Calculated properties

compound  space group  system  functional  remark  result  measured
AlScLu₂O₆  P4/mmm, no. 123  -  PBE0  -  theoretical smallest direct gap 4.943 eV  -
NiPd₃Ge₄  Pm, no. 6  -  PET-OMat-S (machine-learned potential)  -  shear modulus (Hill average) 43.20 GPa; Young's modulus (Hill average) 115.9 GPa  -
ordered Sn₀.₇₅Si₀.₂₅  P-4m2, no. 115  uniaxial [110] strain of +0.8%  DFT-r2SCAN  -  lattice constant a 4.450 Å; lattice constant c 6.300 Å; density 5.115 g/cm³; mean distance to the nearest neighbour 2.690 Å; shortest distance from Si to its first shell of neighbours 2.652 Å; longest distance from Si to its first shell of neighbours 2.652 Å  -
ordered AlSb₀.₅As₀.₅  P-4m2, no. 115  -  DFT-r2SCAN  -  lattice constant a 4.192 Å; lattice constant c 5.938 Å; density 3.990 g/cm³; mean distance to the nearest neighbour 2.537 Å  -
L10 PdPt  P4/mmm, no. 123  -  WC  doubtful: it includes the strain energy of another functional's geometry  energy relative to the R-3m order 8.682 meV/atom  -
rock-salt RbBr  Fm-3m  -  DFT-PBEsol  -  formation energy -1.86 eV per atom  formation enthalpy -394.6 kJ/mol (cubic, 298 K)
W4S3Se4Te  Cm  +0.8% uniaxial strain along [010]  r2SCAN+D3(BJ)  -  hole mass (harmonic mean over directions) 0.822 m_e; energy relative to the unstrained cell 0.766 meV/atom; uniaxial stress, positive in tension 1.557 GPa  -
L12 Fe3Ni  Pm-3m  -  MACE-MPA-0 (machine-learned potential)  -  volume 11.6 Å³ per atom  -
Ir2Au2Ga3Si3  Pm  on the lattice of Ir2Au2Ga3Al3  DFT-PBE  -  density of states within about 0.2 eV of the Fermi level 0.333 states/eV per atom  -
Co₇Fe  P4/mmm, no. 123  uniaxial [100] strain of -0.5%  EAM (force field)  -  volume 11.2 Å³ per atom  -
ZnAgLa₂Sb₄  P-4m2, no. 115  (001) in-plane biaxial strain of -1%  DFT-r2SCAN  -  volume 26.4 Å³ per atom  -
ordered Mg₀.₅Cd₀.₅F₂  Cmmm, no. 65  (001) in-plane biaxial strain of -0.5%  DFT-PBE  -  volume 13.5 Å³ per atom  -
w-boron nitride  -  -  DFT-PBEsol  without LO-TO splitting  highest zone-center phonon 1117 cm⁻¹  BN (hexagonal, AA' stacking, P63/mmc): highest zone-centre phonon 1367 cm⁻¹ (infrared spectroscopy)
Sn₃ZrS₇Te  R3m, no. 160  -  DFT-PBE  -  theoretical smallest direct gap 0.382 eV  -
Hg₂Cd₄SeTe₅  P3m1, no. 156  (0001) in-plane biaxial strain of -2.4%  DFT-PBEsol  -  lattice constant a 4.444 Å; lattice constant c 22.75 Å; density 6.692 g/cm³; mean distance to the nearest neighbour 2.749 Å; shortest distance from Se to its first shell of neighbours 2.652 Å; longest distance from Se to its first shell of neighbours 2.679 Å  -
CaAg₂O₂  C2/c, no. 15  -  revPBE  -  lowest optical phonon at the zone centre (negative if imaginary) 42.51 cm⁻¹  -
Li₂Si₂O₅ (lithium disilicate)  Ccc2, no. 37  (001) in-plane biaxial strain of +1%  PET-MAD-S 1.6 (machine-learned potential)  -  volume 11.4 Å³ per atom  unstrained Li2Si2O5 (Ccc2): volume 11.23 Å³/atom (293 K, diffraction)
AlInZnS₄  I-4, no. 82  -  PET-MAD-S 1.6+D3(BJ) (machine-learned potential)  -  lowest optical phonon at the zone centre (negative if imaginary) 95.09 cm⁻¹  -
WS3  Cmcm  -  DFT (LDA)  -  density of states within about 0.2 eV of the Fermi level 0.361 states/eV per atom  -
HfTi3O8  Pm  -1% biaxial strain in the (001) plane  GFN1-xTB (tight binding)  doubtful: it relaxed to a cell whose proportions differ from the given one's by over 8%  theoretical band gap 2.09 eV  -
ordered Ge₀.₀₆₂₅Si₀.₉₃₇₅  Amm2, no. 38  (010) in-plane biaxial strain of -1.6%  GFN1-xTB (tight binding)  -  energy relative to the unstrained cell 6.127 meV/atom; mean in-plane stress, positive in tension -2.798 GPa  -
GeSn₄C  P3m1, no. 156  -  DFT-r2SCAN  -  density 5.841 g/cm³; mean distance to the nearest neighbour 2.427 Å; lattice constant a 4.175 Å; lattice constant c 10.54 Å; mean distance from the Sn site to its 4 nearest neighbours 2.688 Å  -
WN (tungsten mononitride)  P6₃mc, no. 186  -  PW91  -  formation energy -0.14 eV per atom  WN (δ, WC-type, P-6m2): formation enthalpy -0.127 eV/atom (298 K)
antiperovskite ZnCNi₃  -  (001) in-plane biaxial strain of +3%  MACE-MPA-0 (machine-learned potential)  -  energy relative to the unstrained cell 19.39 meV/atom; mean in-plane stress, positive in tension 9.198 GPa  -
SeMoO₆  P4/mmm, no. 123  -  DFT (LDA)  -  density of states within about 0.2 eV of the Fermi level 0.559 states/eV per atom  -
RuTaO₄  P2₁/c, no. 14  uniaxial [001] strain of +1.2%  DFT-PBEsol  doubtful  density of states within about 0.4 eV of the Fermi level 0.537 states/eV per atom; spin polarisation near the Fermi level -29.26 %  -
MoO₂ (molybdenum dioxide)  -  isolated sheet  DFT-r2SCAN  -  electron affinity 5.87 eV  -
AuLuSSe  R3m  -  SevenNet-l3i5 (machine-learned potential)  -  formation energy -1.01 eV per atom  -
ordered Zr₀.₅Ti₀.₅N  P-6m2, no. 187  -  LDA (VWN)  doubtful  mean Fermi velocity 4.279 10⁵ m/s  -
wurtz-stannite SnCdLi₂S₄  -  (001) in-plane biaxial strain of +3.6%  DFT-PBEsol  -  volume 23.3 Å³ per atom  unstrained SnCdLi2S4 (Pmn21): volume 22.48 Å³/atom (296 K, diffraction)
CoPtAl2  P4/mmm  at 6 GPa  DFT-PBEsol  -  density of states within about 0.2 eV of the Fermi level 0.395 states/eV per atom; mean Fermi velocity 5.578 10⁵ m/s; spin polarisation near the Fermi level 10.53 %; largest spin moment on one atom 0.700 μB  -
Co₃Cs₂N₂S  P6/mmm, no. 191  -  DFT (LDA)  -  volume 24.2 Å³ per atom  -